{"formula": "Sb2S3 (antimony trisulfide)", "sg": "C2/m", "case": "2D sheet, number of layers: 2", "xc": "PBE+D3(BJ)", "cleavage energy Ecl [J/m2]": 0.31}
{"formula": "Mg5AlIn intermetallic", "sg": "C2/m", "xc": "DFT-PBE", "formation energy [eV/atom]": -0.04}
{"formula": "Hf2ZrCN2", "sg": "P3m1", "case": "B substituting for C, substituted fraction x = 1/4", "xc": "DFT-PBEsol", "electronic density of states near the Fermi level (within about 0.4 eV) [states/eV per atom]": 0.266}
{"formula": "HfTiC (hafnium titanium carbide)", "sg": "Cmmm", "case": "(010) slab, 11.5 Å thick film", "xc": "DFT-PBEsol", "electronic density of states near the Fermi level (within about 0.2 eV) [states/eV per atom]": 0.682}
{"formula": "SrCaScVO6", "sg": "I-4", "xc": "DFT-PBEsol", "V/N [Å3/atom]": 11.7}
{"formula": "gray antimony (Sb)", "xc": "PET-OMat-S (machine-learned potential)", "V/N [Å3/atom]": 32.0, "measured": "volume = 30.14 Å³/atom (diffraction)"}
{"formula": "ordered Cd0.5Mg0.5S", "sg": "P3m1", "xc": "HSE06@PBE", "calculated widest band gap in the vicinity of the Fermi level [eV]": 2.915, "calculated E_gap (HOMO-LUMO) [eV]": 2.915}
{"formula": "Sn3S2Se4", "sg": "Cm", "xc": "HSEsol", "calculated minimum vertical band gap [eV]": 1.282}
{"formula": "orthorhombic iridium monosilicide", "xc": "rVV10", "calculated bandgap [eV]": 0.00}
{"formula": "TiO (titanium monoxide)", "sg": "P63/mmc", "case": "Pb substituting for Ti, substituted fraction x = 1/18", "xc": "DFT-PBEsol", "electronic density of states near the Fermi level (within about 0.4 eV) [states/eV per atom]": 0.462}
{"formula": "Ag3Cu3Sn2 intermetallic", "sg": "Pmm2", "case": "neutral Ag vacancy (site 2 of 2), -0.75% biaxial epitaxial strain on (100) (ordered-phase indexing), 32-atom simulation cell", "xc": "DFT (r2SCAN)", "electronic density of states near the Fermi level (within about 0.4 eV) [states/eV per atom]": 0.251}
{"formula": "In4NPAs2", "sg": "P1", "case": "neutral N vacancy, 32-atom cell, from the pure elements", "xc": "DFT (r2SCAN)", "E_f [eV]": 0.60}
{"formula": "La2GaAl2As (lanthanum gallium aluminum arsenide)", "sg": "Imm2", "xc": "DFT-PBEsol", "electronic density of states near the Fermi level (within about 0.2 eV) [states/eV per atom]": 0.240}
{"formula": "GaAl3B2As6", "sg": "Cm", "xc": "r2SCAN+rVV10", "remark": "doubtful: it includes the strain energy of another functional's geometry", "formation energy [eV/atom]": -0.24}
{"formula": "ordered W0.25Mo0.75N", "sg": "P-3m1", "case": "C substituting for N (next to 6 Mo), substituted fraction x = 1/16", "xc": "WC", "electronic density of states near the Fermi level (within about 0.4 eV) [states/eV per atom]": 0.374}
{"formula": "LaAl2Ge2 (lanthanum aluminum germanide)", "sg": "P-3m1", "case": "neutral Ge interstitial, 45-atom supercell at -1.5% equibiaxial strain parallel to (0001), pure elements as reservoirs", "xc": "DFT (r2SCAN)", "remark": "doubtful", "E_f [eV]": 2.22}
{"formula": "SnGe4C(11-20) slab", "sg": "P3m1", "case": "3.9 Å thick film", "xc": "DFT-PBEsol", "mean NN distance [Å]": 2.227, "slab thickness between the outermost nuclei [Å]": 2.874, "shortest interatomic contact [Å]": 1.870}
{"formula": "MoCoSi", "sg": "Pnma", "case": "(001) surface, 10.4 Å film", "xc": "revPBE", "calculated bandgap [eV]": 0.00}
{"formula": "SnCuO2 (tin copper oxide)", "sg": "P4mm", "case": "2D sheet, 1-layer-thick film", "xc": "PBE+D3(BJ)", "work function Φ [eV]": 5.09}
{"formula": "hcp Al", "sg": "P63/mmc", "xc": "DFT-PBE", "electronic density of states near the Fermi level (within about 0.2 eV) [states/eV per atom]": 0.413, "Fermi velocity averaged over the Fermi surface [10⁵ m/s]": 15.16}
{"formula": "Hf2ZrS3Se3", "sg": "Cm", "case": "2D sheet, number of layers: 2", "xc": "PET-OMAD-S+D3(BJ) (machine-learned potential)", "cleavage energy Ecl [J/m2]": 0.73}
{"formula": "pyrite-type ruthenium disulfide(001) slab", "case": "5.6 Å thick film", "xc": "DFT-PBEsol", "surface formation energy [J/m2]": 1.38}
{"formula": "Nb6BC3", "sg": "C2", "case": "neutral Nb vacancy (site 4 of 4), 30-atom supercell", "xc": "optB88-vdW", "electronic density of states near the Fermi level (within about 0.4 eV) [states/eV per atom]": 0.425}
{"formula": "W5Mo2 intermetallic", "sg": "C2/m", "xc": "DFT-PBE", "shortest interatomic contact [Å]": 2.747}